| Crystal | Space group | Theory | Cell volume per atom [Å³/atom] | experiment |
|---|---|---|---|---|
| W4O11Cl2 | P3m1 | r2SCAN | 20.1 | - |
| Ba3Fe2RuO9 | R3m | r2SCAN | 13.4 | - |
| NaCo2O4 | Pmm2 | r2SCAN+U | 10.7 | - |
| BiTh2ON | Cmme | r2SCAN+rVV10 | 21.5 | - |
| CuGa5Te8 | P-42m | r2SCAN+rVV10 | 29.7 | - |
| WCoB | Pnma | r2SCAN+rVV10 | 10.0 | volume 10.20 Å³/atom (diffraction) |
| Cs2CuInCl6 | P-6m2 | r2SCAN+rVV10 | 27.3 | - |
| C5H2N3Cl | Pmm2 | r2SCAN+D4 | 26.5 | - |